| formula | symmetry | case | method | remark | result | observed |
|---|---|---|---|---|---|---|
| AlSb | Cmcm | -3% uniaxial strain along [010] | PBEsol | without LO-TO splitting | highest zone-center phonon frequency 236 cm-1 | unstrained AlSb (F-43m): highest zone-centre phonon = 319 cm⁻¹ (infrared reststrahlen reflectivity) |
| TiVP2 | Imm2 | +2.4% biaxial strain in the (010) plane, other dimensions held | r2SCAN | - | density of states within about 0.2 eV of the Fermi level 0.520 states/eV per atom; mean Fermi velocity 2.060 10⁵ m/s; spin polarisation near the Fermi level -33.83 %; largest spin moment on one atom 0.732 μB; energy relative to the unstrained cell 16.07 meV/atom; mean in-plane stress, positive in tension 7.362 GPa | - |
| zincblende zinc sulfide | F-43m | biaxial ε∥ = -0.75%, (110) plane | PBEsol+D3(BJ) | - | energy relative to the unstrained cell 1.133 meV/atom; mean in-plane stress, positive in tension -1.200 GPa | - |
| MgCdZn2O4 | P3m1 | -0.5% biaxial strain in the (0001) plane | PBE | - | hole mass (harmonic mean over directions) 0.505 m_e; energy relative to the unstrained cell 0.439 meV/atom; mean in-plane stress, positive in tension -0.896 GPa | - |
| ordered Ge0.5Sn0.5I2 | - | nanosheet, +0.75% in-plane biaxial strain | PBEsol+D3 | - | ionization energy 5.75 eV | - |
| Fe4CoPt3 | I4/mmm | biaxial ε∥ = +1.2%, (001) plane | PBE | - | strain normal to the (001) plane -1.419 % | - |
| ordered Ge0.5Si0.5O2 | Cmmm | 8 GPa | PBE | - | lowest optical phonon at the zone centre (negative if imaginary) 173.9 cm⁻¹; mean electronic relative permittivity 3.846; long-wavelength refractive index (mean over directions) 1.961 | - |
| La2CoAlO6 | P4/mmm | at 5 GPa | PBE | - | net magnetic moment 0.06 μB/atom | - |
| GeSi2 | P3m1 | +2% uniaxial strain parallel to [0001] | HSE06@PBE | - | calculated band gap 1.03 eV | - |
| Sc2Cl3Br3 | R3 | - | PBE+D3(BJ) | - | shear modulus (Hill average) 8.52 GPa; Young's modulus (Hill average) 21.47 GPa; elastic constant C11 41.53 GPa; elastic constant C12 14.93 GPa; elastic constant C13 3.29 GPa | - |
| AlB3N4 | Imm2 | 1.5 GPa | GFN1-xTB (tight binding) | doubtful | hole mass (harmonic mean over directions) 1.327 m_e | - |
| Pb3Cd2Se5 | C2/m | -1% biaxial strain in the (001) plane | PBEsol | - | energy relative to the unstrained cell 1.919 meV/atom; mean in-plane stress, positive in tension -1.116 GPa | - |
| MgZrTiO5 | Amm2 | applied [100]–[010] shear of +3% | PBEsol | - | hole mass (harmonic mean over directions) 3.179 m_e; energy relative to the unstrained cell 2.666 meV/atom; shear stress 2.300 GPa | - |
| C3GeSi6 | R3m | - | PET-MAD-S 1.6 (machine-learned potential) | - | lowest optical phonon at the zone centre (negative if imaginary) 96.83 cm⁻¹ | - |
| Co3Ni2Si10 | C2/m | -3% uniaxial strain parallel to [010] | MACE-MPA-0 (machine-learned potential) | - | volume 13.0 Å³/atom | - |
| In3GaSe3S | P3m1 | biaxial ε∥ = -2.4%, (0001) plane | PBE+D3(BJ) | - | strain normal to the (0001) plane 1.344 % | - |
| germanium | C2/m | 1.5 GPa | LDA | - | density 6.814 g/cm³; mean distance to the nearest neighbour 2.845 Å; shortest distance from Ge to another atom 2.845 Å | Ge (diamond, Fd-3m) at ambient pressure: density = 5.32 g/cm³ (298 K) |
| ordered InP0.6As0.4 | Cm | -2.4% uniaxial strain parallel to [010] | r2SCAN | - | volume 26.5 Å³/atom | - |
| ordered Ga0.75Al0.25N | P3m1 | biaxial ε∥ = +1.2%, (10-10) plane | HSE06@PBE | - | calculated smallest direct gap 3.431 eV | Ga0.75Al0.25N (alloy, P63mc): band gap = 3.95 eV (film, 106 nm, 300 K, spectroscopic ellipsometry) |
| rocksalt tin telluride | - | ε_biax = +2% in the (001) plane, all other strains zero | PBEsol | - | mean distance to the nearest neighbour 3.140 Å; shortest distance from Sn to its first shell of neighbours 3.140 Å; longest distance from Sn to its first shell of neighbours 3.203 Å | - |
| Ga3P2As | P3m1 | applied [1-100]–[0001] shear of +5.4% | PBEsol | - | mean distance to the nearest neighbour 2.362 Å; shortest distance from Ga to its first shell of neighbours 2.352 Å; longest distance from Ga to its first shell of neighbours 2.447 Å | - |
| AlB2-type zirconium diboride | P6/mmm | - | PET-OMat-S (machine-learned potential) | - | elastic constant C44 250.6 GPa; Poisson's ratio (Hill average) 0.129; longitudinal speed of sound in a polycrystal 9.297 km/s; transverse speed of sound in a polycrystal 6.068 km/s; elastic Debye temperature 910.2 K | C44 = 247.5 GPa (single crystal, 300 K), Poisson's ratio = 0.144 (298 K), Debye temperature = 585 K (calorimetric, low temperature, acoustic modes only convention, low-temperature heat capacity) |
| alpha-GeSe | Pnma | - | optB88-vdW | - | mean electron effective mass 0.28 m_e | - |
| ordered In0.5Ga0.5 | Pm-3m | - | LDA | - | volume 21.6 Å³/atom | - |